Simulation summary

Crystal  Space group  Case  Method  Remark  Result  expt.
LaAuSn  P63mc  -  DFT-PBEsol  without LO-TO splitting  highest-frequency Γ mode without LO–TO splitting 156 cm^-1  -
ordered PbS0.5Se0.5  C2/m, #12  biaxial ε∥ = -2%, (001) plane  PET-OMAD-S (machine-learned potential)  -  lowest optical phonon frequency at Γ (imaginary shown as negative) 41.33 cm^-1  -
tetragonal Heusler FeRh2Sn  -  -  DFT-r2SCAN  not the ground state  theoretical density 10.55 g/cm^3; average nearest-neighbor distance 2.703 angstrom; lattice parameter along the a axis 4.178 angstrom; lattice constant c 6.862 angstrom; ⟨dNN⟩ (Fe site, 12-fold coordination) 2.787 angstrom  a = 4.15, c = 6.91 Å
W3Co  Pm-3n, #223  -  TM  -  near-Fermi-level density of states (DOS, window half-width ≈ 0.2 eV) 1.069 states/eV per atom; degree of spin polarisation around EF -25.41 %; max. atomic spin moment ms 1.136 μ_B  -
Cs2ScInTe4  C2, #5  -  r2SCAN+D3(BJ)-ATM  -  lowest optical phonon frequency at Γ (imaginary shown as negative) 24.00 cm^-1; ⟨ε∞⟩ 4.753; polarization-averaged long-wavelength refractive index 2.180  -
Rh5Pt  Cmmm  -  SevenNet-0 (machine-learned potential)  without LO-TO splitting  highest-frequency Γ mode without LO–TO splitting 205 cm^-1  -
CdZnSSe  Pm  -  DFT-PBEsol  -  calculated bandgap 0.90 eV  Cd0.5Zn0.5S0.5Se0.5 (wurtzite, P63mc): band gap 2.45 eV (film, 300 K, optical transmission)
MoAs  Cmcm  -  mBEEF  -  near-Fermi-level density of states (DOS, window half-width ≈ 0.2 eV) 0.843 states/eV per atom; average vF 4.242 10⁵ m/s  -
Bi2As3P3S12  Pm, #6  -  rVV10  -  electron band mass 0.29 m_e  -
Al4PAs3  Pmm2  -  DFT-PBEsol  -  calculated bandgap 1.20 eV  -
TiAuSi2  P4/mmm, #123  -  SevenNet-0 (machine-learned potential)  doubtful: it relaxed to a cell whose proportions differ from the given one's by over 8%; without LO-TO splitting  highest-frequency Γ mode without LO–TO splitting 298 cm^-1  -
RbCdYF6  P312, #149  in the RbCdBiF6 lattice  DFT-PBEsol  without LO-TO splitting  highest-frequency Γ mode without LO–TO splitting 436 cm^-1  -